First-principles data

hcp Pd, biaxially strained by -1% in the (10$\bar{1}$0) plane / PET-OMAD-S (machine-learned potential) (remark: without LO-TO splitting) / maximum zone-center phonon frequency (no LO-TO splitting) 237 cm^-1
CdFMgN (P3m1, #156), biaxially strained by +3% in the (0001) plane / PBEsol / elastic strain energy 8.578 meV/atom / average of the two in-plane principal stresses (tension taken as positive) 2.896 GPa
barium titanium lead oxide (Ba$_{2}$TiPbO$_{6}$) (P4/mmm, #123) / PBE / N(E) within ~0.2 eV of E$_{F}$ 0.054 states/eV per atom
Be-Cu compound Be$_{2}$Cu (Fd$\bar{3}$m, #227), 9 GPa / r²SCAN / length of lattice vector a 5.853 Å / ρ 5.406 g/cm3 / average nearest-neighbour interatomic distance 2.188 Å / ⟨d$_{NN}$⟩ (Cu site, 16-fold coordination) 2.453 Å [lab value: Be2Cu (cubic, Fd-3m) at ambient pressure: a = 5.952 Å]
Y-Cd compound YCd (Pm$\bar{3}$m, #221) / PBEsol / ρ 6.648 g/cm3 / average nearest-neighbour interatomic distance 3.196 Å / length of lattice vector a 3.691 Å / ⟨d$_{NN}$⟩ (Y site, 8-fold coordination) 3.196 Å [lab value: a = 3.719 Å (diffraction)]
hafnium tin sulfide (HfSnS$_{4}$), two-dimensional crystal / PBEsol / calculated minimum direct band gap 0.894 eV
hcp Rh (P63/mmc), +1.6% uniaxial strain along [11-20] / GFN1-xTB (tight binding) (remark: without LO-TO splitting) / maximum zone-center phonon frequency (no LO-TO splitting) 184 cm^-1
Ru-Rh-Co compound Ru$_{6}$Rh$_{7}$Co (P3m1, #156), +2% equibiaxial strain in (0001), other strain components zero / PBE / calculated bandgap energy 0.00 eV
potassium zinc phosphide (KZnP) (P6$_{3}$/mmc, #194), +2% equibiaxial strain in (0001), other strain components zero / GW (G0W0@PBEsol) / calculated minimum direct band gap 1.321 eV
A15 Mo$_{3}$Os (Pm$\bar{3}$n, #223) / TPSS / N(E) within ~0.2 eV of E$_{F}$ 1.047 states/eV per atom
lead zirconium titanium sulfide (Pb$_{2}$ZrTiS$_{6}$) (Amm2, #38) / PET-OMat-S (machine-learned potential) / volume per atom 25.2 A^3/atom
rutile-type F$_{2}$Ni, biaxially strained by +1% in the (001) plane / PBEsol (remark: doubtful) / length of lattice vector a 4.612 Å / unit-cell edge length c 3.031 Å / ρ 4.982 g/cm3 / average nearest-neighbour interatomic distance 1.967 Å / smallest first-neighbour distance of nickel 1.967 Å / longest Ni–X distance (X = first-shell neighbor) 1.993 Å [lab value: unstrained F2Ni (P42/mnm): density 4.72 g/cm³ (pycnometry in benzene); unstrained F2Ni (rutile, P42/mnm): a = 4.65, c = 3.083 Å]
calcium cadmium oxide (CaCdO$_{2}$) (P4/mmm, #123) / PBEsol / volume per atom 13.2 A^3/atom
Ti-Ta-Mo-Co compound TiTaMoCo$_{9}$ (P4mm, #99) / SevenNet-0 (machine-learned potential) / B$_{0}$ 207 GPa
NaCl-type LaN, -1.2% strain applied along the [001] axis / PBEsol / ρ 7.062 g/cm3 / average nearest-neighbour interatomic distance 2.593 Å / smallest first-neighbour distance of nitrogen 2.593 Å / longest N–X distance (X = first-shell neighbor) 2.633 Å / avg. transverse strain ε$_{T}$ 0.356 % [lab value: unstrained LaN (Fm-3m): density 6.9 g/cm³ (X-ray density)]
tungsten chromium boride (WCrB$_{8}$) (C2/m, #12) / PBE / enthalpy of formation -0.19 eV per atom